DFT results

At the LDA level, Ge9C (R3m) shows a volume of 20.1 Å³ per atom.
According to PBE, AuSbTe2 (R3m, No. 160) ((0001) biaxial strain, ε = -1%) has a volume of 27.7 Å³ per atom.
At the LDA level, GeNi3PtSi3 (Pm, No. 6) shows a volume of 12.7 Å³ per atom.
According to PBE+D3(BJ), SeTeW (P-6m2, No. 187) ((0001) biaxial strain, ε = -1.5%) has a volume of 21.4 Å³ per atom.
At the PBE level, B2 AuMg (Pm-3m, No. 221) (under 12 GPa pressure) shows a volume of 16.2 Å³ per atom. As measured, AuMg (Pm-3m) at ambient pressure has a volume of 17.31 Å³/atom (diffraction).
According to r2SCAN+D3(BJ), arsenic triiodide (AsI3) (R-3, No. 148) (uniaxially strained by +1% along [1-100]) has a volume of 38.9 Å³ per atom. Experimentally, unstrained AsI3 (R-3) has a volume of 40.19 Å³/atom (diffraction).
At the PBE level, silver aluminate (AgAlO2) (R3m, No. 160) (under 1.5 GPa pressure) shows a volume of 11.0 Å³ per atom. Measurements on AgAlO2 (P63/mmc) at ambient pressure find a volume of 11.09 Å³/atom (diffraction).
At the PET-OMat-S (machine-learned potential) level, CaCd2P2 (P-3m1, No. 164) (under 6 GPa pressure) shows a volume of 20.8 Å³ per atom. In experiments on CaCd2P2 (P-3m1) at ambient pressure, the volume is 22.28 Å³/atom (diffraction).
According to SevenNet-l3i5 (machine-learned potential), Nowotny–Juza AsLiMg (uniaxially strained by -0.75% along [001]) has a volume of 19.9 Å³ per atom.
According to optB88-vdW, SSeZr (P-6m2, No. 187) has a volume of 24.3 Å³ per atom.
At the PET-OMat-S (machine-learned potential) level, Co3Fe (Pmmm, No. 47) (uniaxially strained by -2% along [010]) shows a volume of 11.1 Å³ per atom.
According to rigid-ion Morse (force field), ordered Ge0.5Sn0.5O2 (P-4m2, No. 115) has a volume of 11.3 Å³ per atom.
At the PBEsol level, Al5Co2Cu2Ni (P4mm, No. 99) ((001) biaxial strain, ε = -1.5%) shows a volume of 11.9 Å³ per atom.
At the PET-OMat-S (machine-learned potential) level, Au2Be (I4/mmm, No. 139) shows a volume of 14.6 Å³ per atom.
According to PBE, InLaSb (I41md, No. 109) (under 1 GPa pressure) has a volume of 30.9 Å³ per atom.
According to LDA, CaClMoS2 (I-4m2, No. 119) (uniaxially strained by -3% along [100]) has a volume of 22.5 Å³ per atom.
According to WC, tetragonal lanthanum dicarbide (I4/mmm, No. 139) has a volume of 16.4 Å³ per atom. As measured, it has a volume of 16.95 Å³/atom (diffraction).
According to r2SCAN, fcc cobalt has a volume of 10.8 Å³ per atom. Experiment gives it a volume of 11.13 Å³/atom (291 K, diffraction).
At the PBE level, Co3Ni4PtSi4 (Pm, No. 6) shows a volume of 11.4 Å³ per atom.
According to PBEsol, NiAs-type molybdenum mononitride (uniaxially strained by +0.75% along [0001]) has a volume of 9.8 Å³ per atom. In the lab, unstrained MoN (P63mc) shows a volume of 10.01 Å³/atom (diffraction).
At the PBEsol level, Ti3SiO8 (C2/m) shows a volume of 9.7 Å³ per atom.
According to PBE+D3(BJ), ordered SnS1.5Se0.5 (P3m1, No. 156) (under 1 GPa pressure) has a volume of 22.6 Å³ per atom.
According to PBE+D3(BJ), O4SiTe (Cmmm, No. 65) (under 5 GPa pressure) has a volume of 11.0 Å³ per atom.
At the PET-OMat-S (machine-learned potential) level, BiO10TaV2 (Pm, No. 6) (under 4 GPa pressure) shows a volume of 13.8 Å³ per atom.
According to PBE, ordered In2S2.5Se0.5 (C2, No. 5) ((010) biaxial strain, ε = +2.4%) has a volume of 24.0 Å³ per atom.
At the r2SCAN+rVV10 level, SiC (P-6m2) (+2.4% biaxial strain in the (0001) plane) shows a volume of 14.6 Å³ per atom. Experiment gives unstrained SiC (R3m) a volume of 10.33 Å³/atom (diffraction).
According to PBEsol, BaO6PbZr2 (Pmm2, No. 25) has a volume of 14.6 Å³ per atom.
At the PBE level, HgPb2Se3 (P-3m1, No. 164) (under 3 GPa pressure) shows a volume of 26.5 Å³ per atom.
According to PET-OMAD-S (machine-learned potential), rock-salt aluminum phosphide has a volume of 15.9 Å³ per atom.
According to PBE+D3(BJ), Al3In3N4Sb2 (P3m1, No. 156) has a volume of 16.9 Å³ per atom.
According to PBE+U, Nb2Ni2O9Sc (Cmc21, No. 36) has a volume of 12.7 Å³ per atom.
At the PET-OMAD-S (machine-learned potential) level, HfO6Sr2Ti (P4/mmm, No. 123) (under 3 GPa pressure) shows a volume of 12.5 Å³ per atom.